compound  symmetry  case  functional  mean atomic volume [A^3/atom]  lab value
2H-Si0.5Ge0.5  -  under biaxial strain of +3% in the (0001) plane  r2SCAN meta-GGA  22.6  -
Pb3Sn2S4Se  Cm  -  MACE-MPA-0 (machine-learned potential)  26.9  -
hexagonal CdTe  P63mc, hexagonal  -  PBE+D4  34.9  CdTe (F-43m): volume 34.01 Å³/atom (diffraction)
CaF2-type CoSi2  -  -  GFN1-xTB (tight binding)  13.7  volume 12.87 Å³/atom (diffraction)